Computed values

DFT (r2SCAN) gives Ca2Co17 intermetallic in R-3m, #166 a formation enthalpy of 0.04 eV per atom. hybrid DFT (HSE06) gives KNaSr4Ti4Ta2N12 in P4/nmm, #129 a computed band gap of 1.31 eV. hybrid DFT (HSE06) gives Ca3Ta4O12F2 in R-3m a formation enthalpy of -3.25 eV per atom. DFT (r2SCAN) gives Mg2Hf2C (magnesium hafnium carbide) in P-3m1, #164 an E_surf for the lowest-energy termination of the most easily formed face of 0.76 J/m2 and a Φ (lowest-energy face, lowest-energy termination) of 3.98 eV. DFT (r2SCAN) predicts that Mn2FeOs2Ir in P4/mmm has a net magnetic moment μ of 0.00 μB per atom. DFT (r2SCAN) predicts that Zr2GaSi3 (zirconium gallium silicide) in Amm2, #38 has a net magnetic moment μ of 0.00 μB per atom. r2SCAN+rVV10 predicts that the (10-14) face of Sr4YBi2AlO12 in R-3, #148 (remark: from the mean of two faces 1.2 eV apart) has an electron affinity Eea calculated with a semilocal XC functional of 3.01 eV and an ionization potential (semilocal DFT) of 5.20 eV. DFT (r2SCAN) predicts that Mg4Ti3O10 (magnesium titanium oxide) in C2, #5 has a volume of 11.0 Å3/atom. DFT (r2SCAN) gives LaPd2 intermetallic in Fd-3m, #227 a density of 9.72 g/cc, a signed distance to the hull of all other phases (positive above) of 57 meV atom⁻¹, a crystal binding energy relative to isolated atoms of 4.85 eV per atom and a Fermi-level density of states of 0.41 per eV per atom. r2SCAN+rVV10 gives Ra2Ga2Se5 (radium gallium selenide) in Pbca, #61 a G of 18 GPa and a modulus of elasticity of 46 GPa. hybrid DFT (HSE06) predicts that X1-lutetium oxyorthosilicate has a computed direct band gap of 6.71 eV. As measured, Lu2SiO5 (C2/c) has an optical gap of 6.6 eV (8 K). DFT (r2SCAN) gives LiAlSi2N4 in Pbca a volume of 9.8 Å3/atom.